With AM05, we obtain for AgNbO3 in #99 a volume of 13 Å³/atom. Experimentally, AgNbO3 (Pbcm) has a volume of 12.15 Å³/atom (292 K, diffraction). With WC, we obtain for MgHg2Se3 in #8 a volume of 28 Å³/atom. With revTPSS, we obtain for Ru2CO in #160 a volume of 11 Å³/atom. Calculations on In4As3Sb in R3m (-0.5% biaxial strain in the (0001) plane) with N12 yield a volume of 30 Å³/atom. Calculations on HgPbSe2 in #115 (+3% equibiaxial strain in (110)) with DFT (r2SCAN) yield a volume of 35 Å³/atom. Calculations on Sc4PAs3 in Cmmm with r2SCAN+SOC yield a volume of 20 Å³/atom. Calculations on Ba3SrGa4Si4 in P-6m2 with hybrid DFT (HSE06) yield a volume of 26 Å³/atom. Calculations on Ta5In3 in Cmmm with DFT (r2SCAN) yield a volume of 19 Å³/atom.